Calculated properties

With mBEEF, we obtain for AlCZr6 (#148) (in the Zr6AlO lattice) a density of states within about 0.2 eV of the Fermi level of 0.951 states/eV per atom.
With LDA, we obtain for BePbN2 (I-42d) (remark: without LO-TO splitting) a highest zone-center phonon of 664 cm⁻¹.
With GGA-PBEsol, we obtain for Ca5Mg3Si4 (#215) a volume of 26.2 Å³ per atom.
With GGA-PBEsol, we obtain for δ-Pd2Al3 (P-3m1) (+2% biaxial strain in the (11-20) plane, other dimensions held) a density of states within about 0.2 eV of the Fermi level of 0.241 states/eV per atom, an energy relative to the unstrained cell of 12.22 meV/atom and a mean in-plane stress, positive in tension of 5.960 GPa.
With r²SCAN, we obtain for C4CoHgN4SSe3 (#1) (remark: doubtful) a hole mass (harmonic mean over directions) of 2.527 m_e.
With PET-OMAD-S (machine-learned potential), we obtain for NiTiZr2 (#123) a lowest optical phonon at the zone centre (negative if imaginary) of 112.7 cm⁻¹.
With PET-OMat-S (machine-learned potential), we obtain for CSi6Sn (#6) (-2.25% isotropic strain within the (100) plane) a lowest optical phonon at the zone centre (negative if imaginary) of 62.04 cm⁻¹.
Calculations on VAsO5 (P4/nmm) with HSE06+D3 (remark: without LO-TO splitting) yield a highest zone-center phonon of 1135 cm⁻¹.
With r²SCAN, we obtain for C3Pb2Si (#156) a density of 8.233 g/cm³, a mean distance to the nearest neighbour of 1.985 Å, a lattice constant a of 3.520 Å, a lattice constant c of 8.996 Å and a mean distance from C to its 4 nearest neighbours of 2.096 Å.
With HSEsol, we obtain for C2TaTi3 (#6) (in the HfTi3C2 lattice) a density of states within about 0.2 eV of the Fermi level of 0.544 states/eV per atom.
With r²SCAN+D3(BJ)-ATM, we obtain for Ga3V (#139) a formation energy of -0.21 eV per atom.
Calculations on Al2As2InN (#156) with GGA-PBEsol yield a density of states within about 0.2 eV of the Fermi level of 0.121 states/eV per atom, an elastic constant C11 of 70.66 GPa, an elastic constant C12 of 88.56 GPa, an elastic constant C13 of 54.42 GPa, an elastic constant C33 of 177.3 GPa and an elastic constant C44 of 27.00 GPa.
With r²SCAN, we obtain for Y2AsTe (R3m) a density of 5.814 g/cm³, a mean distance to the nearest neighbour of 2.930 Å, a lattice constant a of 4.145 Å, a lattice constant c of 21.91 Å and a mean distance from the Y site to its 6 nearest neighbours of 3.017 Å.
With GGA-PBEsol, we obtain for Al3InN4 (#6) a volume of 11.6 Å³ per atom.
As measured, As2SeTe2 (amorphous) has an optical gap of 0.83 eV (298 K, glass; edge at 15% transmission, 0.178 cm thick (absorption about 8 cm-1), optical transmission). Calculations on As2SeTe2 (#11) with MS1 yield a calculated band gap of 0.00 eV.
Calculations on CN3Nb4 (#38) with AM05 yield a volume of 10.8 Å³ per atom.
Calculations on Al2InNP2 (#119) (uniaxial [001] strain of -4.5%, laterally clamped) with MACE-MPA-0 (machine-learned potential) yield an energy relative to the unstrained cell of 15.06 meV/atom and a uniaxial stress, positive in tension of -6.091 GPa.
Calculations on LiNSeTh (#166) (shear strain of +2.25% between the [11-20] and [1-100] directions) with MACE-MPA-0+D3(BJ) (machine-learned potential) yield an energy relative to the unstrained cell of 1.325 meV/atom and a shear stress of 1.005 GPa.
With GGA-PBEsol, we obtain for Mo2Ta2W3 (#166) a formation energy of -0.13 eV per atom.
With HSE06+D3(BJ), we obtain for Hf3Se4Te2 (#12) a calculated smallest direct gap of 0.651 eV.
With GGA-PBEsol, we obtain for GaPtY2 (#38) a volume of 22.1 Å³ per atom.
Calculations on AgNa2O4P (#121) with HSE yield a calculated smallest direct gap of 4.413 eV.
Calculations on MoTa2 (#69) with r²SCAN yield a volume of 17.2 Å³ per atom.
Calculations on Ru4Al3In9 (P1) (-1.2% biaxial strain in the (001) plane) with SevenNet-l3i5 (machine-learned potential) yield a lowest optical phonon at the zone centre (negative if imaginary) of 31.66 cm⁻¹.
Calculations on Au2GeS3 (Cc) with evGW@r²SCAN yield a calculated smallest direct gap of 0.959 eV.
Calculations on Cd2Hg2SSe2Te (#5) with Stillinger-Weber (force field) yield a bulk modulus of 52 GPa.
Calculations on Ag2CdO4Pb (#121) with LDA yield a density of states within about 0.2 eV of the Fermi level of 0.346 states/eV per atom.
With HSE, we obtain for AlInN3Sc (#156) (-0.75% strain applied along the [1-100] axis) a calculated band gap of 2.85 eV.
In the lab, CuKTe (P63/mmc) shows a = 4.46 Å. With GGA-PBEsol, we obtain for CuKTe (#194) a lattice constant a of 4.399 Å, a density of 4.556 g/cm³ and a mean distance to the nearest neighbour of 2.882 Å.
With GGA-PBEsol, we obtain for AlIn5P4Sb2 (#156) (-1.5% strain applied along the [1-100] axis) (remark: without LO-TO splitting) a highest zone-center phonon of 406 cm⁻¹.
Calculations on BPPt4 (#123) with SevenNet-l3i5 (machine-learned potential) (remark: without LO-TO splitting) yield a highest zone-center phonon of 321 cm⁻¹.
Calculations on N3Y4 (#221) with r²SCAN yield a phonon-limited resistivity at 300 K of 38.6 μΩ cm.